Formula	Symmetry	Case	Functional	Volume per atom [A^3/atom]	experiment
AlCu₃	No. 47	-	RPBE	13.1	-
α-GeTe	-	-2% biaxial strain in the (0001) plane	PBEsol	25.6	unstrained GeTe (Fm-3m): volume 27.16 Å³/atom (diffraction)
epsilon-FeSi	-	at 16 GPa	PBEsol	10.1	-
hexagonal ReB₂	-	-0.5% uniaxial strain along [0001]	PBE	9.1	unstrained ReB2 (P63/mmc): volume 9.08 Å³/atom (diffraction)
diamond-cubic Ge	Fd-3m	at 1 GPa	LDA	22.5	Ge (Fd-3m) at ambient pressure: volume 22.64 Å³/atom (298 K, diffraction)
AlN	-	+4.5% biaxial strain in the (0001) plane	PBEsol	11.1	unstrained AlN (P63mc): volume 10.43 Å³/atom (diffraction)
VWCO	R3m	-	r2SCAN	10.3	-
Ge2SiC	P-4m2	-2% uniaxial strain along [001]	PET-MAD-S 1.6 (machine-learned potential)	16.2	-
Ruddlesden-Popper Sr₂TiO₄	-	-2% biaxial strain in the (001) plane	WC	13.1	unstrained Sr2TiO4 (I4/mmm): volume 13.58 Å³/atom (diffraction)
Sr	No. 225	-	LDA	48.6	volume 56.32 Å³/atom (diffraction)
rock-salt RbCl	No. 225	-	PBEsol	35.0	volume 35.60 Å³/atom (diffraction)
fcc Pb	-	at 1 GPa	PBE	31.1	Pb (Fm-3m) at ambient pressure: volume 30.33 Å³/atom (diffraction)
rhombohedral Al4C3	R-3m	-	PBEsol	11.5	volume 11.42 Å³/atom (diffraction)
Mo₂Al₃	No. 139	-	PET-OMat-S (machine-learned potential)	15.5	-
CuAu-ordered Ga₀.₅Al₀.₅N	No. 115	-	MS2	11.1	-
ordered Mg₀.₅Zn₀.₅Te	No. 160	-	LAK	32.4	-
rock-salt NaCl	Fm-3m	-	PBE	23.3	volume 22.42 Å³/atom (295 K, diffraction)
AgCuSb2	P-3m1	-	WC	21.0	-
AlWMoNi	F-43m	-	LDA	13.7	-
TiWGe2	P4mm	-	r2SCAN	15.5	-
W7Ta	Pm-3	-	PET-OMAD-S (machine-learned potential)	16.2	-
GaBP2	P3m1	+1% biaxial strain in the (0001) plane	MACE-MPA-0+D3(BJ) (machine-learned potential)	15.4	-
Cs2PdC2	P-3m1	-	PBEsol	28.4	volume 29.02 Å³/atom (diffraction)
K4HBr3	Pm-3m	-	PBE	35.6	-